Simulation summary

Task: estimate the HSE06+D3 result for CaZnOS (P63mc).
Answer: E_f -2.06 eV atom⁻¹

Experimentally, Bi2O3 (β, tetragonal, P-421c) has a band gap of 2.58 eV.
Task: estimate the HSE06+D3 result for alpha-Bi2O3.
Answer: calculated minimum direct energy gap 3.55 eV

Task: estimate the vdW-DF2 result for YAP (YAlO3).
Answer: orientation-averaged shear modulus G 108 GPa, orientation-averaged Young's modulus 269 GPa, aggregate Poisson's ratio 0.250, C11 284 GPa, C12 124 GPa and C13 100 GPa

Measurements on CsGeB3O7 (Pna21) find a band gap of 5.76 eV.
Q: What does TASK give for CsGeB3O7 (Pna21) (on the r2SCAN structure)?
A: The calculated minimum direct energy gap is 7.02 eV.

Experimentally, CuFeS2 (I-42d) has a = 5.29 Å (chalcopyrite, 298 K).
Q: What does BLYP give for chalcopyrite CuFeS2?
A: The unit-cell parameter a is 5.372 angstrom and the lattice parameter c is 10.611 angstrom.

In the lab, Fe4O5 (Cmcm) shows a bulk modulus of 188 GPa (high-pressure Fe4O5, powder, 300 K, synchrotron XRD in diamond-anvil cell).
Task: estimate the PBEsol, Reuss's bound at 300 K, on the crystal relaxed again in that result for Fe4O5 (Cmcm, no. 63).
Answer: B_0 182 GPa

Task: estimate the r²SCAN result for c-Zr3N4.
Answer: cohesive energy 6.91 eV atom⁻¹

Experiment gives Eu3Sb4S9 (Pnma) a = 16.495, b = 4.031, c = 23.843 Å (diffraction, on the paper's own axes).
Task: estimate the GGA-PBEsol result for Eu3Sb4S9 (Pnma, no. 62).
Answer: unit-cell parameter a 15.964 angstrom, unit cell dimension b 3.972 angstrom and lattice parameter c 23.288 angstrom

Experiment gives SnSe (Pnma) a formation enthalpy of -83.27 kJ/mol (298 K, Knudsen effusion mass spectrometry).
Task: estimate the r²SCAN+rVV10, corrected for spin-orbit coupling result for α-SnSe.
Answer: E_f -0.47 eV atom⁻¹

When TlBiS2 (R-3m) is measured, a = 4.15 Å (rhombohedral, hexagonal axes).
Q: What does GGA-PBE give for TlBiS2 (R-3m, no. 166)?
A: The unit-cell parameter a is 4.157 angstrom and the lattice parameter c is 22.355 angstrom.

As measured, NdB6 (Pm-3m) has a bulk modulus of 205 GPa (200 K, from elastic constants).
Q: What does AM05 give for NdB6 (Pm-3m)?
A: The B_0 is 180 GPa.

When CeVO4 (I41/amd) is measured, a = 7.402, c = 6.498 Å (zircon, 300 K, neutron powder diffraction).
Q: What does r²SCAN+D4 give for zircon-type CeVO4?
A: The unit-cell parameter a is 7.353 angstrom and the lattice parameter c is 6.485 angstrom.

In the lab, Mo3Si (Pm-3n) shows a volume of 14.58 Å³/atom (diffraction).
Q: What does SCAN give for Cr3Si-type Mo3Si?
A: The cell volume per atom is 14.5 Å³ per atom.

In the lab, YbTe (Fm-3m) shows a zone-centre LO phonon of 145 cm⁻¹ (IR).
Task: estimate the PBE+D3 result for YbTe (Fm-3m, no. 225) (remark: the same as without the splitting, since it is a metal in PBE+D3).
Answer: highest Γ phonon frequency (with NAC) 126 cm^-1

Task: estimate the BLYP result for KCu4AsS4 (P2_1, no. 4) (remark: it relaxed far from the starting structure).
Answer: unit-cell parameter a 6.766 angstrom, unit cell dimension b 6.726 angstrom, lattice parameter c 10.554 angstrom and unit-cell angle β 106.52 degrees

Experimentally, LuC2 (I4/mmm) has a = 3.563, c = 5.964 Å (CaC2 type, 297 K, neutron diffraction).
Q: What does vdW-DF2 give for CaC2-type LuC2?
A: The unit-cell parameter a is 3.675 angstrom and the lattice parameter c is 6.123 angstrom.

Q: What does GGA-PBE give for ZrSeS (P3m1, no. 156)?
A: The E_f is -1.47 eV atom⁻¹.

Q: What does B3LYP give for K4Nb2S11 (Pca2_1, no. 29) (lattice parameters and atomic positions from r2SCAN+rVV10)?
A: The calculated minimum direct energy gap is 2.69 eV.

Task: estimate the HSEsol result for Heusler LiPd2Ge (Fm-3m).
Answer: cell volume per atom 13.2 Å³ per atom

Experiment gives CdF2 (Fm-3m) a volume of 13.03 Å³/atom (diffraction).
Q: What does AFQMC give for cubic CdF2 (at the r2SCAN geometry) (remark: in a supercell of 6 atoms, carried to the infinite crystal by the RPA)?
A: The cell volume per atom is 12.9 Å³ per atom.

When BeCl2 (Ibam) is measured, the volume is 22.58 Å³/atom (diffraction).
Q: What does RPBE give for alpha-BeCl2 (Ibam) (remark: it relaxed far from the starting structure)?
A: The cell volume per atom is 34.2 Å³ per atom.

In the lab, V2CAs (P63/mmc) shows a Debye temperature of 444 K (211 MAX phase, calorimetric).
Q: What does AM05 give for V2CAs (P6_3/mmc, no. 194)?
A: The longitudinal velocity of sound is 7.60 km/s, the transverse elastic wave velocity is 4.35 km/s and the T_D is 633 K.

Measurements on Cs2CuCl4 (Pnma) find a volume of 32.88 Å³/atom (diffraction).
Task: estimate the LDA result for Cs2CuCl4 (Pnma, no. 62).
Answer: cell volume per atom 28.9 Å³ per atom

Q: What does PBE0 give for CeCo3B2 (P6/mmm, no. 191)?
A: The E_f is -0.26 eV atom⁻¹.